DFT results

PET-OMat-S+D3(BJ) (machine-learned potential) predicts that W$_5$S$_6$Se$_4$ (space group Cm) (under biaxial strain of -2.4% in the (001) plane) has a volume per atom of 18.0 Å³ per atom.
hybrid DFT (HSE06) gives rokühnite (H$_4$FeO$_2$Cl$_2$) (under biaxial strain of +1.5% in the (010) plane) a largest local magnetic moment (spin contribution) of 3.410 Bohr magnetons.
HSE06@PBE gives LiH (space group Fm$\bar{3}$m) (+1.5% [110] uniaxial strain) a calculated band-gap energy of 3.89 eV.
PET-MAD-S 1.6+D3(BJ) (machine-learned potential) predicts that HgGeSe$_2$ (space group Pmn2$_1$) (under biaxial strain of -1.2% in the (001) plane) (remark: doubtful: it relaxed to a cell whose proportions differ from the given one's by over 8%) has an energy difference ΔE with respect to the unstrained lattice of 1.216 meV atom⁻¹ and a mean biaxial stress (tension positive) of -0.663 GPa.
DFT (PBE) predicts that RhCu (space group Pmma) has a net magnetic moment μ of 0.37 μ_B/atom.
In experiments on NaF (Fm-3m), the volume is 12.44 Å³/atom (303 K, diffraction). DFT (r2SCAN) predicts that rock-salt NaF (space group Fm$\bar{3}$m) has a volume per atom of 12.2 Å³ per atom.
DFT (r2SCAN) predicts that Sn$_2$GeGa$_5$ (space group P3m1) (remark: doubtful: two programs disagree under PBEsol) has a mean Ga-site bond distance (CN = 4) of 2.632 Å.
PBE+U gives Ba$_2$Cr$_2$MnO$_8$ (space group C2/m) a largest local magnetic moment (spin contribution) of 3.160 Bohr magnetons.
DFT (LDA) predicts that TiGeC$_2$ (space group P6$_3$mc) (under biaxial strain of +0.8% in the (0001) plane) has a lattice parameter a of 3.258 Å, a c-axis lattice parameter of 10.72 Å, a crystal density of 4.872 g/cm³, a mean nearest-neighbour (NN) spacing of 1.991 Å, a distance from carbon to the closest atom in its first coordination shell of 1.982 Å and a longest C bond length in the first coordination shell of 2.040 Å.
PBE+SOC gives NbV (space group Pm$\bar{3}$m) (using the NbW cell parameters) (remark: doubtful) a net magnetic moment μ of 0.00 μ_B/atom.
PET-OMat-S (machine-learned potential) predicts that Mo$_3$Ir$_3$Ge$_2$Si (space group P$\bar{6}$) has a ΔE$_f$ of -0.20 eV atom⁻¹.
PET-MAD-S 1.6 (machine-learned potential) predicts that In$_2$Al$_3$P$_4$As (space group R3m) has a ΔE$_f$ of -0.55 eV atom⁻¹.
DFT (r2SCAN) predicts that Ti$_2$S$_3$Te (space group P3m1) (under biaxial strain of +2% in the (0001) plane) has a D(E) averaged from about 0.2 eV below to about 0.2 eV above E$_F$ of 0.526 states/eV per atom.
MACE-MPA-0 (machine-learned potential) gives LiLaIn$_6$ (space group P4/mmm) (+1% [110] uniaxial strain) a softest optical mode frequency at q = 0 (negative if unstable) of 46.37 cm⁻¹.
GFN1-xTB (tight binding) predicts that Ga4As3N (space group P-43m) has a K$_0$ of 64 GPa.
PET-OMat-S (machine-learned potential) gives Y3Sc2Ga3N8 (space group Cm) a ΔE$_f$ of -1.15 eV atom⁻¹.
In experiments on unstrained BiOBr (P4/nmm), the band gap is 2.8 eV. HSEsol gives BiOBr (space group Pnma) (under biaxial strain of +2.25% in the (001) plane, other dimensions fixed) a calculated band-gap energy of 3.63 eV.
PET-OMat-S (machine-learned potential) predicts that CaZrNi$_6$B (space group P4mm) has an elastic modulus C$_{44}$ of 52.53 GPa.
DFT (LDA) gives Mn$_3$Ag$_2$Cu$_5$ (space group P4/mmm) a D(E) averaged from about 0.2 eV below to about 0.2 eV above E$_F$ of 0.659 states/eV per atom, a degree of spin polarisation around E$_F$ of -57.49 % and a largest local magnetic moment (spin contribution) of 3.244 Bohr magnetons.
In experiments on ScAlO3 (Pnma), a = 5.232, b = 7.205, c = 4.937 Å (283 K, diffraction, on the paper's own axes). In experiments on unstrained ScAlO3 (perovskite, Pnma), the density is 4.28 g/cm³. DFT (PBE) predicts that ScAlO3 perovskite (space group Pnma) (+1.2% biaxial strain in the (001) plane) has a lattice parameter a of 5.327 Å, a cell parameter along the b axis of 7.387 Å, a c-axis lattice parameter of 4.934 Å, a crystal density of 4.103 g/cm³, a mean nearest-neighbour (NN) spacing of 1.946 Å and a distance from aluminum to the closest atom in its first coordination shell of 1.899 Å.
DFT (PBEsol) predicts that Mn$_6$ZnGeC$_2$ (space group P4/mmm) (+4.5% [100]/[001] shear strain) has a net magnetic moment μ of 0.85 μ_B/atom.
DFT (PBE) gives Sr$_2$RhO$_4$ (space group I4/mmm) (at 6 GPa) a relative volume variation of -4.253 %.
DFT (PBE) predicts that Sc$_4$InN$_5$ (space group C2/m) (under biaxial strain of -1.6% in the (001) plane) (remark: doubtful) has an energy difference ΔE with respect to the unstrained lattice of 8.203 meV atom⁻¹.
rigid-ion Morse (force field) predicts that cubic BaTiO$_3$ (space group Pm$\bar{3}$m) (-0.8% [110] uniaxial strain) has an energy difference ΔE with respect to the unstrained lattice of 0.606 meV atom⁻¹ and a σ$_{uniaxial}$ (tensile > 0) of -1.902 GPa.
optB88-vdW gives RhPtO$_4$ (space group Pmmm) (under biaxial strain of +2.4% in the (001) plane) a D(E) averaged from about 0.4 eV below to about 0.4 eV above E$_F$ of 0.626 states/eV per atom.
DFT (PBE) predicts that Sc2Pb (space group P63/mmc) has a volume per atom of 23.7 Å³ per atom.
DFT (PBEsol) gives ZrAlFe$_4$ (space group Pmma) (AFM, alternating (110) planes) a net magnetic moment μ of 0.00 μ_B/atom.
PET-OMat-S (machine-learned potential) gives Fe$_3$Mn (space group P4/mmm) a volume per atom of 11.2 Å³ per atom.
DFT (PBEsol) predicts that LaFe2Si2 (space group I4/mmm) has a D(E) averaged from about 0.2 eV below to about 0.2 eV above E$_F$ of 0.703 states/eV per atom.
PBE+D3(BJ) gives AuTe2I (space group Pmma) (+3% biaxial (010) strain at constant perpendicular cell length) a calculated band-gap energy of 0.00 eV.
DFT (PBEsol) predicts that IrPt2Ni5Si8 (space group Pm) (+2.4% biaxial strain in the (001) plane, other dimensions held) has a mean nearest-neighbour (NN) spacing of 2.329 Å, a distance from nickel to the closest atom in its first coordination shell of 2.260 Å and a longest Ni bond length in the first coordination shell of 2.845 Å.
PBE+D3(BJ) predicts that HfSnCl$_8$ (space group P2) (-1.5% [100] uniaxial strain) (remark: doubtful) has a hole effective mass (harmonic mean over directions) of 2.518 m₀.